First-principles data

| Crystal | Space group | System | experimental value | Method | Result |
|---|---|---|---|---|---|
| CdCl2-type MgCl<sub>2</sub> | - | - | band gap 7.5 eV (estimated from Cl K X-ray emission and absorption spectra) | LDA | calculated E<sub>g</sub>^dir 5.192 eV |
| W5GeSi9 | Imm2 | - | - | PBEsol | average volume per atom 14 A^3/atom |
| MoFeB<sub>2</sub> | Pmc2<sub>1</sub> | +2% (100) biaxial strain | - | PBE | net spin moment 0.4 μB per atom |
| CuZnS<sub>2</sub> | P3m1 | +3% (0001) biaxial strain | - | PBEsol | average volume per atom 19 A^3/atom |